* rock-salt YAs [Fm-3m]: PET-OMat-S (machine-learned potential) mean atomic volume 25 A^3/atom; vs experimental value: volume 24.21 Å³/atom (diffraction)
* Cs₂AgAuTiS₄ [C222], at 2 GPa: PET-OMAD-S (machine-learned potential) mean atomic volume 25 A^3/atom